Computed values

r2SCAN+rVV10 predicts that Ta₂Ga₅Al in #4 has a V/N of 15.4 Å^3/atom.

hybrid DFT (HSE06) gives BaCu₂O₄ in #88 a V/N of 13.2 Å^3/atom.

hybrid DFT (HSE06) predicts that wurtzite-derived Zn₃MoN₄ has a V/N of 12.2 Å^3/atom. When it is measured, the volume is 12.33 Å³/atom (295 K, diffraction).

DFT (r2SCAN) gives CuGaAl in R-3m a V/N of 15.7 Å^3/atom.

DFT (r2SCAN) gives Rh₂InPb₃ in #42 a V/N of 21.5 Å^3/atom.

r2SCAN+rVV10 predicts that Ba2MgH6 in P63mc has a V/N of 14.1 Å^3/atom.

DFT (r2SCAN) gives Zr₅N₇ in #12 a V/N of 12.2 Å^3/atom.

r2SCAN+rVV10 predicts that Tl₂CuVSe₄ in #15 has a V/N of 26.0 Å^3/atom.

r2SCAN+rVV10 predicts that RbTa₇Mo₂N₁₀ in #194 has a V/N of 11.1 Å^3/atom.

r2SCAN+D4 predicts that Pt2GaGeSe8 in C2/m has a V/N of 21.1 Å^3/atom.

DFT (r2SCAN) predicts that Re₁₀OsC₃N₂ in #187 has a V/N of 11.6 Å^3/atom.

DFT (r2SCAN) predicts that CdZnO₂ in #156 has a V/N of 13.9 Å^3/atom.

r2SCAN+U+rVV10 predicts that α-MnC₂O₄·2H₂O has a V/N of 9.3 Å^3/atom. In experiments on MnC2O4·2H2O (C2/c), the volume is 10.07 Å³/atom (293 K, diffraction).

DFT (r2SCAN) gives BaMg₂Pt₃ in #191 a V/N of 20.1 Å^3/atom.

hybrid DFT (HSE06) predicts that Ba₄Ce₃HfO₁₂ in #167 has a V/N of 16.3 Å^3/atom.

DFT (r2SCAN) gives LaBiMgTiO6 in R3 a V/N of 12.5 Å^3/atom.